Computed values

Calculations on AuVCGe (R3m) with DFT (PBEsol) yield a density of states within about 0.2 eV of the Fermi energy of 0.756 states/eV per atom and an avg. Fermi velocity vF of 2.804 10⁵ m/s.

With DFT (PBE), we obtain for MnPtNi2 (Pmmm) (+0.5% [001] uniaxial strain) an a-axis length of 2.696 Å, a b of 3.623 Å, a cell length c of 5.278 Å, a density of 11.84 g/cm^3, an average nearest-neighbour interatomic distance of 2.603 Å and a minimum first-shell distance around Mn of 2.603 Å.

In the lab, LiNbO3 (R3c) shows an electronic permittivity of 4.5 (single crystal, at 1060 nm, square of refractive index at 1.06 um). Calculations on LiNbO3 (C2/m) with DFT (PBEsol) yield a min. optical phonon freq. at Γ (imag. as negative) of 64.01 cm-1 and a direction-averaged optical dielectric constant of 4.378.

With r2SCAN meta-GGA, we obtain for LaAu (Cmcm) (+4.5% [100]/[001] shear strain) a density of states within about 0.2 eV of the Fermi energy of 0.674 states/eV per atom, an avg. Fermi velocity vF of 4.782 10⁵ m/s, an elastic strain energy of 4.393 meV/atom and a τ_shear of 1.215 GPa.

With DFT-LDA, we obtain for orthorhombic BaPbO3 (-1% [100] uniaxial strain) an electron effective mass of 0.50 m₀.

With DFT-LDA, we obtain for TiO2 (C2221) a min. optical phonon freq. at Γ (imag. as negative) of 36.14 cm-1.

With DFT-LDA, we obtain for Ga2InAl2N5 (R3m) (-1% biaxial strain parallel to (0001)) an a-axis length of 2.945 Å, a cell length c of 36.82 Å, a density of 6.814 g/cm^3, an average nearest-neighbour interatomic distance of 2.069 Å, a minimum first-shell distance around In of 2.235 Å and a largest In–ligand distance in the first coordination shell of 2.242 Å.

In the lab, NbC (Fm-3m) shows a volume of 11.16 Å³/atom (diffraction). With DFT (PBE), we obtain for rocksalt NbC a volume of 11.3 Å3/atom.

With DFT (PBE), we obtain for MgHfSi2O7 (C2) (-3% uniaxial strain along [010]) a calculated min. direct gap of 5.056 eV.

Calculations on HfTi3O8 (C222) with GFN1-xTB (tight binding) yield a calculated electronic band gap of 1.62 eV.

Calculations on BaSr2Ti3O9 (P4/mmm) with r2SCAN+rVV10 yield an electron effective mass of 0.61 m₀.

As measured, CrSb2 (I4/mcm) has a saturation moment per atom of 0.4 μB (saturation moment). Calculations on CuAl2-type CrSb2 ((110)-layered antiferromagnetic order) with rSCAN yield a magnetic moment of 0.00 μB/atom.

With r2SCAN meta-GGA, we obtain for CaPb3 (Pm-3m) (remark: doubtful) a density of states within about 0.2 eV of the Fermi energy of 0.362 states/eV per atom and an avg. Fermi velocity vF of 5.575 10⁵ m/s.

Calculations on Li2CdSiO4 (C2/m) (-2.4% biaxial strain parallel to (001)) with HSE06@PBE yield a calculated electronic band gap of 3.84 eV.

Calculations on Li2TaSbO6 (R3) with DFT (PBEsol) yield an orientationally averaged effective hole mass (harmonic average) of 2.166 m₀, an arithmetic mean of the Voigt and Reuss shear moduli of 104.7 GPa, a VRH-averaged elastic modulus E of 252.6 GPa, a C11 of 260.8 GPa and a C12 of 49.23 GPa.

Calculations on Tb3Cr3Ag (Pnma) with DFT (PBE) yield a heat of formation of 0.35 eV atom⁻¹.